According to HSE06, NaLuO2 in C2/c, #15 has a calculated Eg (direct) of 5.72 eV.
According to HSE06, Ra3Dy4O9 in R32, #155 (remark: 4f levels left out) has a calculated Eg (direct) of 4.36 eV.
According to HSE06, SrMg5N4 in P-3m1, #164 has a calculated Eg (direct) of 2.73 eV.
At the HSE06 level, NaLi2VO4 in Pmn21, #31 shows a calculated Eg (direct) of 5.79 eV.
According to HSE06, OsVO4 in I41md has a calculated Eg (direct) of 1.70 eV.
According to r2SCANh, LiCaBi in Pnma, #62 has a calculated Eg (direct) of 1.33 eV and a density ρ of 5.46 g/cm³.
At the HSE06 level, BaSrHg2O4 in R-3m, #166 shows a calculated Eg (direct) of 4.06 eV, a density ρ of 6.48 g/cm³ and an energy above the lowest-energy combination of other phases of 13 meV atom⁻¹.
At the r2SCAN level, LaGdO3 in P-3m1, #164 shows a calculated Eg (direct) of 4.32 eV.
At the r2SCANh level, Cs2NaInH6 in Fm-3m, #225 shows a calculated Eg (direct) of 2.76 eV, a density ρ of 3.94 g/cm³ and an energy above the lowest-energy combination of other phases of 4 meV atom⁻¹.
According to HSE06, Na3AcCl6 in P21/c has a calculated Eg (direct) of 6.36 eV, a density ρ of 2.94 g/cm³ and an energy above the lowest-energy combination of other phases of 66 meV atom⁻¹.
According to r2SCAN+U, layered perovskite Rb2MnF4 has a calculated Eg (direct) of 4.01 eV.
At the r2SCAN+rVV10 level, KFeCl3 in Pnma, #62 shows a calculated Eg (direct) of 1.14 eV.
According to HSE06, P2TeO7 in P1 has a calculated Eg (direct) of 5.03 eV.
At the r2SCAN level, Ca4BiO(BO3)3 in Cm, #8 shows a calculated Eg (direct) of 4.03 eV.
At the PBE level, CsFeO2 in Ima2, #46 shows a calculated Eg (direct) of 1.90 eV.
According to r2SCAN, spinel SnGe2N4 has a calculated Eg (direct) of 2.05 eV.
According to r2SCAN+rVV10, Ba2CaAs2 in P3m1, #156 has a calculated Eg (direct) of 1.54 eV.
At the HSE06 level, TlPF6 in R-3m shows a calculated Eg (direct) of 7.34 eV.
At the HSE06 level, SiO2 in P63/mmc, #194 shows a calculated Eg (direct) of 7.30 eV. Experimentally, SiO2 (P42/mnm) has an optical gap of 8.75 eV (single crystal, 290 K, optical absorption threshold).
According to r2SCAN, Cs4Al6O11 in R-3m, #166 has a calculated Eg (direct) of 3.34 eV.
According to HSE06, Li2WO4-I has a calculated Eg (direct) of 6.94 eV, a density ρ of 4.53 g/cm³ and an energy above the lowest-energy combination of other phases of -57 meV atom⁻¹.
At the HSE06 level, LaMoN3 in R3c, #161 shows a calculated Eg (direct) of 2.35 eV.
According to r2SCAN+D4, As4S7 in Cm has a calculated Eg (direct) of 1.87 eV.
According to r2SCANh, cubic SrGeO3 has a calculated Eg (direct) of 2.72 eV, a density ρ of 6.35 g/cm³ and an energy above the lowest-energy combination of other phases of 81 meV atom⁻¹. Experiment gives it a smallest direct gap of 3.5 eV (cubic perovskite). Experiment gives SrGeO3 (triclinic, P-1) a density of 4.47 g/cm³ (direct density measurement).
At the HSE06 level, RbInH2 in Pmma, #51 shows a calculated Eg (direct) of 1.33 eV.
At the HSE06 level, LiCuAl2Se4 in Pc, #7 shows a calculated Eg (direct) of 3.10 eV.
According to r2SCAN, BaPb2CoO5 in I4/mcm, #140 has a calculated Eg (direct) of 0.25 eV.
At the HSE06 level, Be2OF2 in P-6m2, #187 shows a calculated Eg (direct) of 9.85 eV.
According to HSE06, 3R-InSe has a calculated Eg (direct) of 0.99 eV. Measurements on it find a smallest direct gap of 1.35 eV (rhombohedral).
At the PBE level, Na4LiIBr4 in Cmc21 shows a calculated Eg (direct) of 3.55 eV.
At the HSE06 level, Sb2Te3 in C2/m, #12 shows a calculated Eg (direct) of 0.61 eV.
At the HSE06 level, HfMoO4(TeO3) in P3m1, #156 shows a calculated Eg (direct) of 5.04 eV and a calculated Eg (with SOC) of 4.90 eV.